First-principles data

When rhombohedral Sb3Ga2PAs4 [R3m] is calculated with PET-OMat-S (machine-learned potential) (remark: doubtful: the cells may differ in a second way, such as a distortion that only some of them made, so their differences needn't come from the stated change), the single-crystal elastic constant C44 is 20.55 GPa, the Poisson's ratio (Hill) is 0.279, the longitudinal wave velocity of the polycrystalline aggregate is 3.688 km s⁻¹, the polycrystalline shear wave velocity is 2.041 km s⁻¹ and the elastic-constant Debye temperature TD is 231.1 K.

When rhombohedral SnCaSe2 [R-3m] is calculated with MACE-MPA-0 (machine-learned potential), the single-crystal elastic constant C44 is 34.40 GPa, the Poisson's ratio (Hill) is 0.279, the longitudinal wave velocity of the polycrystalline aggregate is 4.183 km s⁻¹, the polycrystalline shear wave velocity is 2.315 km s⁻¹ and the elastic-constant Debye temperature TD is 253.2 K.

We ran GGA-PBEsol on cubic Pt [Fm-3m] and found that its single-crystal elastic constant C44 is 78.12 GPa, its Poisson's ratio (Hill) is 0.394, its longitudinal wave velocity of the polycrystalline aggregate is 4.186 km s⁻¹, its polycrystalline shear wave velocity is 1.750 km s⁻¹ and its elastic-constant Debye temperature TD is 238.8 K. When it is measured, the C44 is 76 GPa (fcc), the Poisson's ratio is 0.39 (298 K, annealed), the longitudinal speed of sound is 3988 m/s, or 3.988 km/s (polycrystal, 293 K), the transverse speed of sound is 1730 m/s (293 K) and the Debye temperature is 240 K (compiled low-temperature limit).

When CuAu-I ordered InGaAs2 [P-4m2] is calculated with PET-OMAD-S (machine-learned potential), the single-crystal elastic constant C44 is 37.69 GPa, the Poisson's ratio (Hill) is 0.286, the Vickers hardness (empirical model) is 4.354 GPa, the longitudinal wave velocity of the polycrystalline aggregate is 4.196 km s⁻¹, the polycrystalline shear wave velocity is 2.298 km s⁻¹ and the elastic-constant Debye temperature TD is 259.4 K.

We ran MACE-MPA-0 (machine-learned potential) on tetragonal MnTiPb2O6 [P4/mmm] and found that its single-crystal elastic constant C44 is 89.03 GPa.

When trigonal Ni3PdGeSi [P3m1] is calculated with PET-OMat-S (machine-learned potential), the single-crystal elastic constant C44 is 50.05 GPa, the Poisson's ratio (Hill) is 0.361, the longitudinal wave velocity of the polycrystalline aggregate is 5.283 km s⁻¹, the polycrystalline shear wave velocity is 2.467 km s⁻¹ and the elastic-constant Debye temperature TD is 358.0 K.

We ran PET-MAD-S 1.6+D3(BJ) (machine-learned potential) on trigonal Al4Se3S [P3m1] and found that its single-crystal elastic constant C44 is 7.38 GPa.

When tetragonal Ga2NP [P-4m2] is calculated with GGA-PBEsol, the single-crystal elastic constant C44 is 84.29 GPa.

When α-BeO is calculated with MACE-MPA-0 (machine-learned potential), the single-crystal elastic constant C44 is 101.1 GPa. As measured, it has a C44 of 147.7 GPa (single crystal, 300 K).

When tetragonal Ni6PtMn [P4/mmm] is calculated with MACE-MPA-0 (machine-learned potential), the single-crystal elastic constant C44 is 122.9 GPa.

We ran DFT-LDA on wurtzite InN [P63mc] and found that its single-crystal elastic constant C44 is 49.10 GPa, its Poisson's ratio (Hill) is 0.329, its Vickers hardness (empirical model) is 8.447 GPa, its longitudinal wave velocity of the polycrystalline aggregate is 5.591 km s⁻¹, its polycrystalline shear wave velocity is 2.826 km s⁻¹ and its elastic-constant Debye temperature TD is 380.2 K. Measurements on InN (P63mc) find a Vickers hardness of 11.2 GPa and a Debye temperature of 660 K (wurtzite, calorimetric, calorimetry). Measurements on InN (P63mc) find a C44 of 55 GPa (film, grazing-incidence inelastic x-ray scattering).

We ran GGA-PBEsol on Hg5S4Se [I-4m2] (remark: doubtful) and found that its single-crystal elastic constant C44 is 22.75 GPa, its Poisson's ratio (Hill) is 0.382, its longitudinal wave velocity of the polycrystalline aggregate is 3.189 km s⁻¹, its polycrystalline shear wave velocity is 1.393 km s⁻¹ and its elastic-constant Debye temperature TD is 157.7 K.

When Y2Sc5N7 [R-3m] is calculated with PET-MAD-S 1.6 (machine-learned potential), the single-crystal elastic constant C44 is 149.3 GPa.

When rhombohedral Ga2PAs [R3m] is calculated with SevenNet-0 (machine-learned potential), the single-crystal elastic constant C44 is 26.11 GPa, the Poisson's ratio (Hill) is 0.310, the Vickers hardness (empirical model) is 4.299 GPa, the longitudinal wave velocity of the polycrystalline aggregate is 4.753 km s⁻¹, the polycrystalline shear wave velocity is 2.492 km s⁻¹ and the elastic-constant Debye temperature TD is 295.2 K.

When hexagonal SnAgAu2 [P-6m2] is calculated with SevenNet-l3i5 (machine-learned potential), the single-crystal elastic constant C44 is 19.01 GPa and the Poisson's ratio (Hill) is 0.452.

When trigonal In2GaPAs2 [P3m1] is calculated with GGA-PBEsol, the single-crystal elastic constant C44 is 27.88 GPa, the Poisson's ratio (Hill) is 0.284, the Vickers hardness (empirical model) is 4.752 GPa, the longitudinal wave velocity of the polycrystalline aggregate is 4.465 km s⁻¹, the polycrystalline shear wave velocity is 2.454 km s⁻¹ and the elastic-constant Debye temperature TD is 276.9 K.

We ran PET-OMat-S (machine-learned potential) on tetragonal PbHfSr2O6 [P4/mmm] and found that its single-crystal elastic constant C44 is 56.35 GPa.

We ran PET-MAD-S 1.6 (machine-learned potential) on trigonal Zn2CaPSb [P3m1] and found that its single-crystal elastic constant C44 is 23.97 GPa.

We ran GGA-PBEsol on trigonal In6PAs5 [P3m1] and found that its single-crystal elastic constant C44 is 23.34 GPa, its Poisson's ratio (Hill) is 0.299, its Vickers hardness (empirical model) is 4.007 GPa, its longitudinal wave velocity of the polycrystalline aggregate is 4.119 km s⁻¹, its polycrystalline shear wave velocity is 2.204 km s⁻¹ and its elastic-constant Debye temperature TD is 242.2 K.

We ran EAM (force field) on hexagonal CuCo [P-6m2] and found that its single-crystal elastic constant C44 is 49.45 GPa.

When CsCl-type AgCd (at the lattice parameters of MgAg) is calculated with GGA-PBEsol, the single-crystal elastic constant C44 is 63.54 GPa and the Poisson's ratio (Hill) is 0.402.

When trigonal AuCoRb4C4 [P-3m1] is calculated with MACE-MPA-0 (machine-learned potential), the single-crystal elastic constant C44 is 6.26 GPa.

We ran SevenNet-l3i5 (machine-learned potential) on Cs2LiGaI6 [P4/mmm] and found that its single-crystal elastic constant C44 is 4.90 GPa.

When tetragonal In2PSb [P-4m2] is calculated with MACE-MPA-0 (machine-learned potential), the single-crystal elastic constant C44 is 26.67 GPa, the Poisson's ratio (Hill) is 0.329, the Vickers hardness (empirical model) is 2.876 GPa, the longitudinal wave velocity of the polycrystalline aggregate is 3.828 km s⁻¹, the polycrystalline shear wave velocity is 1.935 km s⁻¹ and the elastic-constant Debye temperature TD is 205.1 K.